DFT results

Calculations on cubic Nd$_2$O$_7$Sn$_2$ in Fd-3m with DFT-r2SCAN yield a bulk modulus K of 181 GPa. In experiments on Nd2O7Sn2 (Fd-3m), the bulk modulus is 199.2 GPa (powder, ultrasonic resonance).

Calculations on monoclinic Bi$_2$O$_7$Te$_2$ in C2/m with derived from a search for surface states (r²SCAN) yield a semilocal E$_g$(surface)/E$_g$(bulk) of 99 %.

Calculations on 2H-AsGa with DFT-HSE06 yield a formation energy of the most stable exchange antisite pair of 2.73 eV.

Calculations on orthorhombic AsPSnZn in I2$_1$2$_1$2$_1$ with DFT-HSE06 yield a theoretical minimum direct band gap of 1.14 eV and a theoretical band gap including spin-orbit coupling of 1.07 eV.